First-principles data

Pb2ZnTeO6 (space group Fm-3m) by r2SCAN meta-GGA => volume 12.8 Å³ per atom
Br$_{6}$Cs$_{3}$Lu (space group R$\bar{3}$c, rhombohedral) by r2SCAN meta-GGA => volume 44.8 Å³ per atom
Ba$_{2}$NbO$_{6}$Pr (space group R$\bar{3}$, rhombohedral) by r2SCAN meta-GGA => volume 16.1 Å³ per atom [experiment: Ba2NbO6Pr (P21/c): volume 15.77 Å³/atom (diffraction)]
AlCoY (space group Cmcm, orthorhombic), spin-paired calculation by r2SCAN meta-GGA => volume 17.2 Å³ per atom
NaSe$_{3}$Tl (space group Cmc2$_{1}$, orthorhombic) by r2SCAN+rVV10 => volume 26.5 Å³ per atom
F$_{4}$KSb (space group P4/nmm, tetragonal) by r2SCAN+rVV10 => volume 17.6 Å³ per atom [experiment: F4KSb (Pmmn): volume 17.79 Å³/atom (diffraction)]
O$_{6}$Tm$_{3}$Y (space group R3, rhombohedral) by GGA-PBE => volume 14.2 Å³ per atom
H$_{4}$NbSc (space group P4/mmm, tetragonal) by r2SCAN meta-GGA => volume 8.3 Å³ per atom
Br$_{7}$SY$_{3}$ (space group P3m1, trigonal) by r2SCAN+rVV10 => volume 32.4 Å³ per atom
Br$_{2}$Mn (space group P$\bar{3}$m1, trigonal) by r2SCAN+U => volume 28.5 Å³ per atom
Al$_{2}$Cr$_{3}$CuSe$_{8}$ (space group R3m, rhombohedral) by r2SCAN meta-GGA => volume 20.6 Å³ per atom
AlLuSi (space group Cmcm, orthorhombic) by GGA-PBE => volume 18.6 Å³ per atom
B$_{2}$CaCdO$_{5}$ (space group P1, triclinic) by r2SCANh => volume 11.5 Å³ per atom
Cr$_{2}$Li$_{2}$MgO$_{8}$ (space group P$\bar{3}$, trigonal) by r2SCAN meta-GGA => volume 12.5 Å³ per atom
BaBr$_{2}$ (space group P$\bar{3}$m1, trigonal) by GGA-PBE => volume 49.0 Å³ per atom [experiment: BaBr2 (Pnma): volume 33.90 Å³/atom (diffraction)]
AsCrCuO$_{5}$ (space group C2/c, monoclinic) by r2SCAN+U => volume 11.2 Å³ per atom
L12 TiIr3 (space group Pm-3m) by GGA-PBE => volume 14.5 Å³ per atom [experiment: volume 14.21 Å³/atom (diffraction)]
AgITe$_{2}$ (space group P2$_{1}$, monoclinic) by r2SCAN+rVV10 => volume 33.9 Å³ per atom
Cl$_{2}$Re$_{3}$Te$_{4}$Tl (space group P$\bar{1}$, triclinic) by r2SCAN+rVV10 => volume 26.3 Å³ per atom
C$_{2}$NV$_{4}$ (space group P4$_{1}$22, tetragonal) by r2SCAN meta-GGA => volume 9.8 Å³ per atom
BaCoO$_{2}$ (space group I$\bar{4}$2d, tetragonal) by r2SCAN meta-GGA => volume 15.3 Å³ per atom [experiment: BaCoO2 (P3121): volume 16.62 Å³/atom (diffraction)]
AgCeRh$_{2}$ (space group P4/mmm, tetragonal) by GGA-PBE => volume 18.0 Å³ per atom
HfTiNb2Ru4 (space group P4/mmm) by GGA-PBE => volume 15.9 Å³ per atom
B$_{2}$Os$_{3}$SiTa$_{3}$ (space group P$\bar{6}$2m, hexagonal) by r2SCAN meta-GGA => volume 13.1 Å³ per atom
Hg$_{2}$MoP$_{2}$S$_{2}$ (space group P3m1, trigonal) by r2SCAN+rVV10 => volume 21.0 Å³ per atom
FeSbV (space group Cmcm, orthorhombic) by r2SCAN meta-GGA => volume 15.4 Å³ per atom
Br$_{4}$CsRe (space group P4/mmm, tetragonal) by r2SCAN meta-GGA => volume 45.1 Å³ per atom [experiment: Br4CsRe (Pbca): volume 34.55 Å³/atom (diffraction)]
BeO$_{3}$Ti (space group Fddd, orthorhombic) by r2SCAN meta-GGA => volume 9.2 Å³ per atom
BPt$_{3}$Th (space group P4mm, tetragonal) by r2SCAN meta-GGA => volume 16.7 Å³ per atom
CVW (space group P3m1, trigonal) by r2SCAN meta-GGA => volume 11.6 Å³ per atom
Bi$_{2}$O$_{12}$Th$_{3}$Y$_{2}$ (space group I4/mmm, tetragonal) by r2SCAN+rVV10 => volume 15.0 Å³ per atom
AsBO$_{3}$Sr$_{3}$ (space group P6$_{3}$/mmc, hexagonal) by GGA-PBE => volume 20.0 Å³ per atom